Computed values

compound & space group & system & method & remark & result & measured \\
\hline
tetragonal Ag1 Nb8 & No. 139 & +0.5% (001) biaxial strain & DFT-PBEsol & - & average volume per atom 17.6 Å3/atom & - \\
orthorhombic Cu1 Ge1 Sr2 & No. 38 & - & OFR2 & doubtful: it includes the strain energy of another functional's geometry & formation energy per atom -0.36 eV atom⁻¹ & - \\
tetragonal Cu1 Ge1 Ti2 & No. 123 & +1% (001) biaxial strain & DFT-PBEsol & - & average volume per atom 14.4 Å3/atom & - \\
CdAsP & C2 & - & PET-MAD-S 1.6 (machine-learned potential) & - & formation energy per atom -0.14 eV atom⁻¹ & - \\
In2GaAl2Sb5 & R3m & at 2 GPa & PET-OMat-S (machine-learned potential) & without LO-TO splitting & highest-frequency Γ mode without LO–TO splitting 322 1/cm & - \\
CuHg2GaSe3S & Cm & - & HISS+SOC & - & average volume per atom 24.2 Å3/atom & - \\
cubic Na1 Rb1 S1 & No. 216 & - & DFT (LDA) & without LO-TO splitting & highest-frequency Γ mode without LO–TO splitting 190 1/cm & - \\
orthorhombic Co1 Hf2 N1 & No. 63 & - & optB86b-vdW & - & N(E) within ~0.2 eV of E$_F$ 0.713 states/eV per atom & - \\
hexagonal Al1 H1 Na1 Sb1 & No. 186 & - & DFT-PBEsol & - & harmonic mean of the directional hole effective masses 0.264 m₀; G$_H$ 18.74 GPa; isotropic Young's modulus in the Voigt–Reuss–Hill (VRH) scheme 46.19 GPa; C11 75.34 GPa; C12 24.31 GPa & - \\
orthorhombic In1 O4 V1 & No. 30 & using the InNbO$_4$ cell parameters & DFT-r2SCAN & - & mean nearest-neighbour distance 1.838 Å; avg. NN distance at the V site (4 neighbors) 1.780 Å & - \\
trigonal N2 Se1 Th2 & No. 164 & -2% strain applied along the [1$\bar{1}$00] axis & DFT-PBEsol & - & strain energy 3.661 meV atom⁻¹; longitudinal stress in uniaxial tension (+) or compression (−) -2.877 GPa & - \\
rhombohedral P1 Si1 & No. 160 & +1% strain applied along the [1$\bar{1}$00] axis & r2SCAN+D3(BJ) & - & strain energy 1.124 meV atom⁻¹; longitudinal stress in uniaxial tension (+) or compression (−) 1.789 GPa & - \\
hexagonal Be1 Li1 P1 & No. 187 & - & MS2 & - & calculated VBM–CBM gap 0.00 eV & - \\
rhombohedral Al2 Ga2 N5 Sc1 & No. 160 & -1% (0001) biaxial strain & DFT-r2SCAN & without LO-TO splitting & highest-frequency Γ mode without LO–TO splitting 815 1/cm & - \\
gamma-CuI & F-43m & - & DFT-PBEsol & doubtful & low-frequency dielectric constant 7.8 & static permittivity 6.5 (experimental value quoted from Hanson et al.) \\
orthorhombic Ge1 Si1 & No. 44 & -2.4% (001) biaxial strain, out-of-plane dimension fixed & Tersoff (force field) & - & strain energy 17.33 meV atom⁻¹; average in-plane normal stress (+ tensile, − compressive) -5.359 GPa & - \\
trigonal Ru1 Zr2 & No. 164 & using the Ta$_2$Ru cell parameters & PET-MAD-S 1.6 (machine-learned potential) & without LO-TO splitting & highest-frequency Γ mode without LO–TO splitting 257 1/cm & - \\
rhombohedral Au1 Sb1 Sn2 & No. 166 & - & DFT-PBEsol & - & N(E) within ~0.2 eV of E$_F$ 0.473 states/eV per atom; mean magnitude of the group velocity on the Fermi surface 9.253 10⁵ m/s & - \\
hexagonal Cu1 In1 Ti1 & No. 194 & - & r2SCAN+SOC & - & N(E) within ~0.2 eV of E$_F$ 0.872 states/eV per atom & - \\
monoclinic Cr1 O6 Pb2 Sb1 & No. 12 & - & DFT-PBEsol & - & formation energy per atom -1.44 eV atom⁻¹ & - \\
VPd2 & Immm & -2.4% uniaxial strain along [001], other dimensions held & MEAM (force field) & without LO-TO splitting & highest-frequency Γ mode without LO–TO splitting 276 1/cm & - \\
rhombohedral Al1 Ga1 In3 N5 & No. 160 & - & SOGGA11-X & - & calculated minimum vertical band gap 3.144 eV & - \\
rhombohedral LaGaO$_3$ & - & -2% strain applied along the [0001] axis & DFT-r2SCAN & - & average volume per atom 11.7 Å3/atom & unstrained LaGaO3 (R-3c): volume 11.91 Å³/atom (diffraction) \\
LiSr4B3N6 & Im-3m & - & DFT-HSE06 & - & average volume per atom 14.7 Å3/atom & volume 14.80 Å³/atom (diffraction) \\
orthorhombic Nb6 Ti1 Zr2 & No. 69 & external pressure of 9 GPa & DFT-r2SCAN & - & N(E) within ~0.2 eV of E$_F$ 1.470 states/eV per atom & - \\
CdAlSiN3 & P21 & - & vdW-DF-cx & - & conduction-band effective mass 0.36 m₀ & - \\
tetragonal Ge3 Mo2 & No. 139 & - & r2SCAN+SOC & - & N(E) within ~0.2 eV of E$_F$ 0.577 states/eV per atom & - \\
monoclinic C3 Cd2 & No. 12 & using the Mg$_2$C$_3$ cell parameters & DFT-r2SCAN & without LO-TO splitting & highest-frequency Γ mode without LO–TO splitting 1757 1/cm & - \\
rhombohedral Al3 Ga2 N5 & No. 160 & - & SG4 & - & conduction-band effective mass 0.24 m₀ & - \\
NiSi & Pmmn & - & DFT (LDA) & - & N(E) within ~0.2 eV of E$_F$ 0.223 states/eV per atom; mean magnitude of the group velocity on the Fermi surface 4.688 10⁵ m/s & - \\
monoclinic N2 Sc1 Y1 & No. 12 & - & DFT-HSE06 & - & average volume per atom 13.0 Å3/atom & - \\
monoclinic Br1 I1 O2 Y2 & No. 12 & - & r2SCAN+D3(BJ) & - & formation energy per atom -3.23 eV atom⁻¹ & - \\